The (110) surface of Fe4Ir (space group I4/m) (13.7 Å film) was studied in HSE, where its net magnetic moment μ equals 2.58 Bohr magnetons per atom.

Within r²SCAN, the (001) surface of HfCrP (space group Pnma) (7.5 Å film) (remark: doubtful) is found to have a net magnetic moment μ of 0.05 Bohr magnetons per atom.

Cs2RuF2I2Br2 (space group Fmmm) was studied in mBEEF, where its net magnetic moment μ equals 0.22 Bohr magnetons per atom.

Gd2Pd6In (space group P-3m1) was studied in LDA+U+SOC, where its net magnetic moment μ equals 1.58 Bohr magnetons per atom.

Within r²SCAN, Mn3Co (space group I4/mmm) (remark: doubtful) is found to have a net magnetic moment μ of 0.38 Bohr magnetons per atom.

A free-standing 2D crystal of MnNiS4 (space group C2/m) (2 layers) was studied in PBEsol+SOC, where its net magnetic moment μ equals 0.45 Bohr magnetons per atom.

The (110) surface of dipotassium hexabromoosmate (space group C2/m) (5.9 Å film) was studied in mBEEF, where its net magnetic moment μ equals 0.22 Bohr magnetons per atom.

Within optB88-vdW, Ca2RuCuO6 (space group R3) is found to have a net magnetic moment μ of 0.10 Bohr magnetons per atom.

Within HSE, the (001) surface of MgFe4Sn6 (space group I-42m) (9.5 Å film) is found to have a net magnetic moment μ of 1.03 Bohr magnetons per atom.

The (110) surface of CoNi2Cu (space group P4/mmm) (7.0 Å film) was studied in HSE12s (remark: doubtful: the cells may be in different spin or electronic states, so their differences needn't come from the stated change), where its net magnetic moment μ equals 1.00 Bohr magnetons per atom.

The (010) surface of Ce2Ni2Sn (space group Immm) (8.6 Å film) was studied in GGA-PBEsol, where its net magnetic moment μ equals 0.17 Bohr magnetons per atom.

Measurements on FePd3 (Pm-3m) find a saturation moment per atom of 1.147 μB (experimental moment per unit cell). Within r²SCAN, FePd3 (space group I4/mmm) is found to have a net magnetic moment μ of 1.04 Bohr magnetons per atom.

The (11-20) surface of CoPd2Ni (space group R3m) (5.3 Å film) was studied in r²SCAN, where its net magnetic moment μ equals 0.90 Bohr magnetons per atom.

The (001) surface of GdBiO4 (space group P21/c) (3.9 Å film) was studied in r²SCAN, where its net magnetic moment μ equals 1.17 Bohr magnetons per atom.

Within r²SCAN+rVV10, the (010) surface of MnSbS2Cl (space group Pnma) (5.7 Å film) (remark: not the ground state) is found to have a net magnetic moment μ of 1.00 Bohr magnetons per atom.

A free-standing 2D crystal of Zr3VS8 (space group R-3m) (2 layers) was studied in r²SCAN+rVV10, where its net magnetic moment μ equals 0.08 Bohr magnetons per atom.

MoRhCo2 (space group P3m1) was studied in HSE, where its net magnetic moment μ equals 1.02 Bohr magnetons per atom.

Within GGA-PBEsol, the (100) surface of UAsTe (space group P4/nmm) (6.1 Å film) is found to have a net magnetic moment μ of 0.78 Bohr magnetons per atom.

Within GGA-PBEsol, a (001)-oriented film of Ni4S (about 10 Å thick, with Mn for the outermost Ni) is found to have a net magnetic moment μ of 0.87 Bohr magnetons per atom.

The (100) surface of HfCoPt2 (space group I4/mmm) (3.9 Å film) was studied in r²SCAN (remark: doubtful), where its net magnetic moment μ equals 0.35 Bohr magnetons per atom.

Within HSE, Cs4Cu3NiAs4 (space group P1) is found to have a net magnetic moment μ of 0.12 Bohr magnetons per atom.

TaMn2B4 (space group Immm) was studied in LDA, where its net magnetic moment μ equals 0.52 Bohr magnetons per atom.

The (001) surface of Rh4Co (space group C2/m) (11.2 Å film) was studied in LDA, where its net magnetic moment μ equals 0.40 Bohr magnetons per atom.

CoPd3Ni3 (space group Imm2) was studied in HISS, where its net magnetic moment μ equals 0.85 Bohr magnetons per atom.

The (110) surface of MoMn2Ga (space group Fm-3m) (6.2 Å film) was studied in BEEF-vdW (remark: doubtful), where its net magnetic moment μ equals 1.31 Bohr magnetons per atom.

The (0001) surface of TaCo3 (space group P63/mmc) (8.2 Å film) was studied in r²SCAN, where its net magnetic moment μ equals 0.61 Bohr magnetons per atom.

Within GGA-PBEsol, the (110) surface of TaNb2Mn3 (space group P4/mmm) (6.4 Å film) is found to have a net magnetic moment μ of 0.41 Bohr magnetons per atom.

Within HSEsol, a (001)-oriented film of CrAl2 (about 12 Å thick) is found to have a net magnetic moment μ of 1.12 Bohr magnetons per atom.

Within GGA-PBEsol, the (110) surface of Co4PtNi (space group Pmm2) (8.2 Å film) is found to have a net magnetic moment μ of 1.33 Bohr magnetons per atom.

Within HSE, the (110) surface of TiPd2Zn3 (space group P4mm) (6.7 Å film) is found to have a net magnetic moment μ of 0.18 Bohr magnetons per atom.

The (001) surface of NiWO4 (space group P21/c) (10.0 Å film) was studied in r²SCAN, where its net magnetic moment μ equals 0.33 Bohr magnetons per atom.

The (110) surface of Mg2Sc3Ni2 (space group Cmmm) (3.6 Å film) was studied in HSE, where its net magnetic moment μ equals 0.30 Bohr magnetons per atom.